Calculated properties

CdZnW2O8 (P2), Nb substituting for W (6-fold site), 1 in 4
functional: AM05
remark: doubtful: the moment doesn't fit the electron count, so bands are partly filled on this k-mesh
net spin magnetic moment per cell: 0.794 μB
maximum local spin moment: 0.086 μB

PtSnS4 (P-3m1)
functional: hybrid DFT (HSE06)
calculated largest spacing between adjacent energy levels near the Fermi level: 1.200 eV
calculated gap between the highest occupied and lowest unoccupied levels: 1.200 eV

body-centered cubic Ta
functional: DFT (LDA)
average DOS within approximately ±0.4 eV of the Fermi level: 1.332 states/eV per atom

MoTaSe2Te2 (P-6m2), substitutional chlorine on the tellurium site (Cl_Te), site fraction 1/8
functional: rev-vdW-DF2
unit-cell parameter a: 3.464 angstrom
lattice constant c: 13.26 angstrom
⟨dNN⟩ (dopant site, 3-fold coordination): 2.476 angstrom
atomic volume change ΔΩ/Ω0: -2.571 %

BiSbSeTe2, substitutional tin on the antimony site (Sn_Sb) in a sheet, site fraction 1/4
functional: hybrid DFT (HSE06)
remark: doubtful: a missing or small moment may come from starting with too little spin, or none
net spin magnetic moment per cell: 0.000 μB
maximum local spin moment: 0.000 μB

Ga6PN5 (Cm)
functional: DFT-PBEsol
effective mass of electrons: 0.13 m0

ordered ZnS0.5Se0.5 (P3m1), neutral vacancy on the sulfur sublattice (V_S) (site 2 of 3), 36 atoms per supercell, pure elements as reference
functional: DFT (LDA)
remark: doubtful: it includes the strain energy of another functional's geometry
formation energy E_f: 4.16 eV

InS (R3m)
functional: PET-OMat-S+D3(BJ) (machine-learned potential)
volume per atom: 26.2 Å³ per atom
experiment: InS (Pnnm): volume 23.29 Å³/atom (diffraction)

TiIn3 (Imm2)
functional: DFT-PBEsol
calculated Eg: 0.00 eV

GaLi2PTe (P4/mmm)
functional: r2SCAN+D3(BJ)
average DOS within approximately ±0.2 eV of the Fermi level: 0.226 states/eV per atom

AlGa2P3 (P3m1), (11-20) slab, film thickness 7.7 Å
functional: DFT (LDA)
conduction band minimum below the vacuum level: 4.52 eV

Zn5Mg2O7 (R3m), substitutional copper on the zinc site (Cu_Zn) (site 5 of 5), site fraction 1/15
functional: DFT (r2SCAN)
substitutional energy: 2.58 eV

CoIrGe2 (P21)
functional: PET-OMat-S (machine-learned potential)
B0: 114 GPa

InSb (P4/nmm)
functional: PBE+D3(BJ)
average DOS within approximately ±0.2 eV of the Fermi level: 0.262 states/eV per atom
avg. Fermi velocity vF: 6.338 10⁵ m/s

ordered InP0.5As0.5 (R3m), substitutional cadmium on the indium site (Cd_In) (next to 1 As and 3 P), site fraction 1/14
functional: DFT-PBE
unit-cell parameter a: 4.278 angstrom
⟨dNN⟩ (dopant site, 4-fold coordination): 2.618 angstrom

γ-HMnO2 (P21/c), N substituting for O (3-fold site), 1 in 16
functional: DFT-PBEsol
substitutional energy: 2.70 eV